Calculated properties

## ordered CdS0.5Se0.5 [R-3m], (11-20) slab, 8.0 Å thick
optB86b-vdW results
computed smallest direct gap: 0.195 eV

## monoclinic hafnium oxide, (010) slab, 10.3 Å thick
HSE06@PBE results
computed smallest direct gap: 3.292 eV
observed: bulk HfO2 (monoclinic, P21/c): smallest direct gap 5.61 eV (powder, 300 K, diffuse reflectance)

## ordered GaP0.5As0.5, (100) surface slab, ~8 Å thick ({11-20} of the parent hexagonal lattice)
HSE06@PBE results
computed smallest direct gap: 2.445 eV

## In3PAs2 [Imm2]
PBEsol results
remark: doubtful: the gap is so narrow that the bands may be crossed or inverted
computed smallest direct gap: 0.060 eV
observed: In3PAs2 (alloy, F-43m): band gap 0.7 eV (0 K, transmission edge and photoluminescence)

## tungsten sulfoselenide [C2/m], atomically thin sheet, 3-layer
HSE06@PBE results
computed smallest direct gap: 1.885 eV
observed: WSeS (alloy, P63/mmc): optical gap 1.77 eV (1 layer, micro-photoluminescence peak)

## CdZn2SSe2 [P3m1], (11-20) slab, 10.1 Å thick
HSE06 results
computed smallest direct gap: 2.789 eV

## MgZnSSe [P3m1], (11-20) slab, 8.1 Å thick
revPBE+D3(BJ) results
computed smallest direct gap: 2.702 eV

## Al2PSb [R3m]
r2SCAN results
computed smallest direct gap: 0.831 eV

## ordered Sb2Se1.5Te1.5 [Cm], atomically thin sheet, 2-layer
r2SCAN+rVV10 results
computed smallest direct gap: 0.441 eV

## fergusonite yttrium niobate [C2/c], (010) slab, 10.9 Å thick
PBE results
computed smallest direct gap: 3.420 eV
observed: bulk YNbO4 (monoclinic fergusonite, C2/c): band gap 4.55 eV (powder, UV-vis diffuse reflectance)

## orthorhombic NaTaO3 [Pnma], (001) surface, 8.2 Å film
HSE06 results
computed smallest direct gap: 3.818 eV
observed: bulk NaTaO3 (orthorhombic, Pnma): band gap 4.1 eV (direct)

## germanium diselenide [Fdd2]
LDA results
computed smallest direct gap: 1.361 eV
observed: GeSe2 (P21/c): band gap 2.5 eV (crystalline)